Simulation summary

Au$_2$AsPSe$_8$ in P-4 by TM (remark: doubtful: it relaxed to a cell whose proportions differ from the given one's by over 8%) -> volume 24 Å³ per atom
CaFe2O4-type NaTi$_2$O$_4$ by vdW-DF2 -> volume 11 Å³ per atom [lab value: volume 10.51 Å³/atom (diffraction)]